Simulation summary

Formula & Symmetry & Case & expt. & Theory & Remark & Result \\
\hline
La4Sb3 & I-43d & -1.6% uniaxial strain along [111] & unstrained La4Sb3 (I-43d): a = 9.649 Å (powder X-ray diffraction) & DFT-PBE & - & a 9.694 angstrom; density 6.716 g/cm³; ⟨d$_{NN}$⟩ 3.219 angstrom; smallest first-neighbour distance of antimony 3.217 angstrom; distance from antimony to the furthest atom in its first coordination sphere 3.518 angstrom; average transverse strain 0.532 % \\
ReO3-type tungstic oxide & - & -4.5% uniaxial strain along [001] & - & DFT-r2SCAN & - & strain-induced change in total energy 67.20 meV/atom; uniaxial stress (tension positive) -37.28 GPa \\
ordered Ge$_{0.5}$Sn$_{0.5}$Se$_{2}$ & - & 2D form, +0.8% biaxial strain in its plane & - & DFT-PBE & - & hole effective mass (harmonic mean over directions) 0.387 m_e; strain-induced change in total energy 1.245 meV/atom; mean in-plane stress (σ$_{xx}$ + σ$_{yy}$)/2 (negative in compression) 0.630 N/m \\
w-boron nitride & #186 & - & BN (hexagonal (layered), P63/mmc): smallest direct gap = 6.42 eV (film, 300 K, photocurrent excitation spectroscopy) & HSE03 & - & calculated lowest direct band-gap energy E$_{dir}$ 9.599 eV \\
Bi$_{2}$SrTe$_{4}$ & - & 2D form & - & PET-OMat-S (machine-learned potential) & - & in-plane ⟨Y$_{2D}$⟩ 60.11 N/m \\
PbGeBi$_{2}$ & #160 & - & - & PET-MAD-S 1.6 (machine-learned potential) & doubtful: it relaxed to a cell whose proportions differ from the given one's by over 8% & softest optical mode frequency at q = 0 (negative if unstable) 32.57 cm⁻¹ \\
aluminium niobate & #115 & - & - & MACE-MPA-0 (machine-learned potential) & without LO-TO splitting & highest optical phonon frequency at Γ 690 cm⁻¹ \\
rock-salt scandium mononitride & #225 & -2.25% biaxial strain in the (001) plane, other dimensions held & unstrained ScN (rock-salt, Fm-3m): smallest direct gap = 2.1 eV & DFT-HSE06 & - & calculated lowest direct band-gap energy E$_{dir}$ 1.873 eV \\
GeSiN$_{2}$O & #8 & -1.5% biaxial strain in the (001) plane & - & DFT-PBE & - & a 10.12 angstrom; b 2.961 angstrom; c-axis lattice parameter 4.846 angstrom; density 3.717 g/cm³; ⟨d$_{NN}$⟩ 1.708 angstrom; smallest first-neighbour distance of nitrogen 1.745 angstrom \\
AgYCs$_{2}$Cl$_{6}$ & #225 & -1% biaxial strain in the (001) plane & - & PET-OMAD-S (machine-learned potential) & - & strain-induced change in total energy 0.909 meV/atom; mean in-plane stress σ$_{∥}$ (positive = tensile) -0.510 GPa \\
vacancy-ordered double perovskite Rb2SnBr6 & Fm-3m & -2.25% biaxial strain in the (001) plane, other dimensions held & - & DFT-r2SCAN & - & strain-induced change in total energy 3.910 meV/atom; mean in-plane stress σ$_{∥}$ (positive = tensile) -0.811 GPa \\
ordered Ge$_{0.125}$Si$_{0.875}$ & #215 & -0.75% biaxial strain in the (001) plane & - & GW (G0W0 from PBE) & - & calculated lowest direct band-gap energy E$_{dir}$ 0.788 eV \\
Al$_{2}$GaP$_{3}$ & #156 & -0.5% biaxial strain in the (11-20) plane & - & PET-OMAD-S (machine-learned potential) & - & average volume per atom 20.2 Å3/atom \\
AlIn$_{2}$N$_{2}$Sb & #6 & - & - & DFT-r2SCAN & - & calculated band gap 0.00 eV \\
Fe3PdN & Pm-3m & on the lattice of Fe3NiN & - & revTPSS & - & magnetic moment 1.59 Bohr magnetons per atom \\
InScYN$_{3}$ & #107 & -1% biaxial strain in the (100) plane & - & rev-vdW-DF2 & doubtful & effective mass of electrons 0.29 m_e \\
MnVN & #109 & - & - & DFT-PBE & doubtful & a 3.977 angstrom; c-axis lattice parameter 7.760 angstrom; density 6.489 g/cm³; ⟨d$_{NN}$⟩ 1.929 angstrom; smallest first-neighbour distance of manganese 1.953 angstrom; distance from manganese to the furthest atom in its first coordination sphere 1.988 angstrom \\
monoclinic bismuth trioxide & - & -1.5% biaxial strain in the (010) plane & - & DFT-r2SCAN & - & hole effective mass (harmonic mean over directions) 1.181 m_e; strain-induced change in total energy 3.502 meV/atom; mean in-plane stress σ$_{∥}$ (positive = tensile) -2.135 GPa \\
KNCO & R3m & - & - & DFT-PBEsol & without LO-TO splitting & highest optical phonon frequency at Γ 2232 cm⁻¹ \\
CdCuO2 & P-4m2 & - & - & SevenNet-l3i5 (machine-learned potential) & - & B$_{0}$ 82 GPa \\
Si$_{3}$GeSn$_{2}$ & #44 & - & - & SCAN & - & ΔH$_{f}$ 0.14 eV per atom \\
IrBiBa$_{2}$O$_{6}$ & #225 & - & - & SevenNet-0 (machine-learned potential) & - & ΔH$_{f}$ -1.75 eV per atom \\
C15 Co$_{2}$Hf & #227 & - & - & DFT (LDA) & - & maximum site-projected spin moment 0.000 μ_B \\
Ni$_{5}$Pd$_{2}$ & #12 & spins ferromagnetic & - & DFT (LDA) & - & density of states within about 0.2 eV of the Fermi energy 1.675 states/eV per atom; degree of spin polarisation around E$_{F}$ -77.60 %; maximum site-projected spin moment 0.714 μ_B \\